Within optB86b-vdW, La2Zr2O7 (space group No. 12) (remark: doubtful: it includes the strain energy of another functional's geometry) is found to have an energy of formation of -3.6 eV/atom. As measured, La2Zr2O7 (Fd-3m) has a formation enthalpy of -4102 kJ/mol (powder, 298 K, high-temperature oxide melt drop solution calorimetry).

Within hybrid DFT (HSE06), KIBr2 (space group No. 194) is found to have an energy of formation of -1.1 eV/atom.

Within RPA@r2SCAN, NaBO2 (space group No. 122) is found to have an energy of formation of -2.4 eV/atom. Measurements on NaBO2 (R-3c) find a formation enthalpy of -977 kJ/mol, or -2.531 eV/atom (298 K).

Within OFR2, TiIn3 (space group No. 139) is found to have an energy of formation of -0.1 eV/atom.

ordered BaSe0.8Te0.2 (space group No. 87) was studied in PET-OMat-S+D3(BJ) (machine-learned potential), where its energy of formation equals -2.0 eV/atom.

AgCuAl2O4 (space group No. 187) was studied in DFT-PBEsol, where its energy of formation equals -2.1 eV/atom.

Within DFT-PBEsol, Mn2FeSn3 (space group No. 65) is found to have an energy of formation of -0.1 eV/atom.

Ta2BeNb3 (space group No. 166) was studied in OFR2, where its energy of formation equals 0.1 eV/atom.

Within RPA@PBEsol, Ti2CoPb (space group No. 216) (remark: doubtful: it includes the strain energy of another functional's geometry) is found to have an energy of formation of 0.1 eV/atom.

Within DFT-PBEsol, SrAg2GeS3Se (space group No. 1) is found to have an energy of formation of -0.7 eV/atom.

Within SG4, AuPt2Zn (space group No. 119) is found to have an energy of formation of -0.2 eV/atom.

Within hybrid DFT (HSE06), Au2HgSnTe4 (space group No. 121) is found to have an energy of formation of -0.2 eV/atom.